First-principles data

FePtPdNi in Pmmm, biaxially strained by +3% in the (001) plane, cell otherwise fixed | DFT-PBE | theoretical band gap 0.00 eV
CdV₂O₆ (cadmium metavanadate) in Fm-3m, at 15 GPa | HSEsol | theoretical band gap 0.96 eV
SnGeO₄ in Cmmm, uniaxial [100] strain of +1.5%, laterally clamped | HSE06@PBE | theoretical band gap 2.15 eV
GeSc2Se2Te2 in I-4m2, +2% biaxial strain in the (001) plane | DFT-HSE06 | theoretical band gap 1.22 eV
SnBi₂Te₄, free-standing 2D crystal | HSE03 | theoretical band gap 0.90 eV
Ta3Nb3C2As4 in P-3m1 | rSCAN | theoretical band gap 0.00 eV
LuGaAl₂O₆ in R3 | DFT-HSE06 | theoretical band gap 5.43 eV
mixed-valence perovskite CsAuCl₃ | revPBE | theoretical band gap 0.69 eV
ZnSe (zinc(II) selenide) in F-43m, lattice fixed to that of ZnS | DFT-HSE06 | theoretical band gap 3.24 eV [observed: unstrained ZnSe (phase not stated): band gap 2.81 eV (0 K value from Varshni fit)]
rock salt caesium chloride | GW (G₀W₀@PBE) | theoretical band gap 7.48 eV [observed: CsCl (CsCl type, Pm-3m): band gap 8.3 eV (mostly low-temperature values)]
wurtzite magnesia, at 3 GPa | PW91 | theoretical band gap 3.45 eV [observed: MgO (magnesia, Fm-3m) at ambient pressure: band gap 7.8 eV]
MnFe2Co in P2/m, +1% biaxial strain in the (001) plane | DFT-r2SCAN | theoretical band gap 0.00 eV
Au₃TaSe₃S in R3m | PBE0@PBE | theoretical band gap 1.84 eV
HfTiRu2O8 in P2/m, +1.2% uniaxial strain along [100] | DFT-PBEsol | theoretical band gap 0.00 eV
LuSiGeNbO₈ in I-4m2 | HSE06+D3(BJ)-ATM | theoretical band gap 4.38 eV
BC8 elemental tin, +1% [001] uniaxial strain | DFT-PBEsol | theoretical band gap 0.00 eV [observed: unstrained Sn (α (gray tin)): band gap 0.0 eV]
Ti₂TaVSi₄ in Pmmm, -0.75% [010] uniaxial strain | MS2 | theoretical band gap 0.00 eV
tetragonal rutile stannic oxide, biaxially strained by +1.5% in the (001) plane, cell otherwise fixed | DFT-PBEsol | theoretical band gap 0.32 eV [observed: unstrained SnO2 (rutile, P42/mnm): band gap 3.8 eV (powder, UV-vis-NIR diffuse reflectance)]
Cr₂WMoN₄ in P3m1, biaxially strained by -3.6% in the (0001) plane, cell otherwise fixed | DFT-PBE (remark: doubtful) | theoretical band gap 0.00 eV
half-Heusler lithium zinc arsenide | B3PW91 | theoretical band gap 1.56 eV [observed: band gap 1.51 eV (300 K, optical absorption edge)]
cubic BaTiO3 in Pm-3m | GW (G₀W₀@PBE) | theoretical band gap 3.06 eV [observed: band gap 3.41 eV (thermal gap from high-temperature equilibrium conductivity (above 600 C), conductivity minimum vs PO2)]
PtPdSi in F-43m, biaxially strained by +3% in the (001) plane, cell otherwise fixed | r2SCAN+rVV10 | theoretical band gap 0.00 eV
CoRuTa4 in P4/mmm | DFT-r2SCAN | theoretical band gap 0.00 eV
BiYO₂Te in I4mm, +0.8% [100] uniaxial strain | PBE+D3(BJ) | theoretical band gap 0.84 eV
Y₂InGaO₆ in P-6m2, at 8 GPa | HSE06@PBE | theoretical band gap 4.18 eV
Fe5B2Si in I4/mcm, -2.4% biaxial strain in the (001) plane, other dimensions held | DFT (LDA) | theoretical band gap 0.00 eV [observed: unstrained Fe5B2Si (I4/mcm): band gap 0 eV (metallic, no gap)]
SrAl₂ZrO₆ in I-42m, lattice fixed to that of BaAl₂ZrO₆ | rSCAN | theoretical band gap 3.24 eV
Pb₄HgSnTe₆ in P-3m1 | PBE0 | theoretical band gap 1.01 eV
Hg (elemental mercury) in P6/mmm, uniaxial [0001] strain of +1.6%, laterally clamped | DFT-r2SCAN | theoretical band gap 0.00 eV [observed: unstrained Hg (solid): band gap 0 eV (a metal, no gap)]
MgHgSeTe in R3m, -3% uniaxial strain along [1-100] | HSE06@PBE | theoretical band gap 0.89 eV
Pb₂HfTiO₆ in Pmm2 | PBE0 | theoretical band gap 4.31 eV
MgZnO2 in P3m1, +3% uniaxial strain along [11-20], other dimensions held | PBE0 | theoretical band gap 4.08 eV [observed: MgZnO2 (alloy, P63mc): band gap 4.5 eV (film)]